LaTeCl in P4/nmm, -2.4% uniaxial strain along [110] by SCAN => computed band gap 0.92 eV
Mg3P2 in P-3m1, +0.5% biaxial strain in the (0001) plane by PBE0@PBE => computed band gap 2.47 eV; vs lab value: unstrained Mg3P2 (Ia-3): band gap = 1.6 eV (approximate value)
orthorhombic MnP in Pnma, +3% uniaxial strain along [010], other dimensions held by PBE => computed band gap 0.00 eV; vs lab value: unstrained MnP (Pnma): band gap = 0 eV (a metal, no gap)
ordered Mg0.5Zn0.5O in R-3m, +1% biaxial strain in the (0001) plane by PBE => computed band gap 2.02 eV; vs lab value: Mg0.5Zn0.5O (alloy): band gap = 4.5 eV (film)